When Sc3As2S (space group No. 71) is calculated with PET-MAD-S 1.6 (machine-learned potential), the formation energy is -1.8 eV per atom. We ran vdW-DF-C09 on ordered CdSi0.5Ge0.5P0.5As1.5 (space group No. 1) and found that its formation energy is -0.1 eV per atom. In experiments on LuPO4 (I41/amd), the formation enthalpy is -1956 kJ/mol (powder, 298.15 K, oxide-melt solution calorimetry). When lutetium(III) phosphate (LuPO4) (space group No. 125) is calculated with LDA (remark: doubtful: it includes the strain energy of another functional's geometry), the formation energy is -3.2 eV per atom. When Ca2SiTe4 (space group No. 65) is calculated with PBEsol+D3(BJ) (remark: doubtful: it includes the strain energy of another functional's geometry), the formation energy is -0.8 eV per atom. When Fe3Co3Ga2 (space group No. 47) is calculated with GGA-PBEsol, the formation energy is -0.2 eV per atom. When BiSbGa2O6 (space group No. 8) is calculated with rSCAN (remark: doubtful: it includes the strain energy of another functional's geometry), the formation energy is -1.7 eV per atom. When SnPtS2Te2 (space group No. 156) is calculated with LDA (remark: doubtful: it includes the strain energy of another functional's geometry), the formation energy is -0.4 eV per atom. When CoNiCu2 (space group No. 10) is calculated with r²SCAN (remark: doubtful: it includes the strain energy of another functional's geometry), the formation energy is 0.1 eV per atom.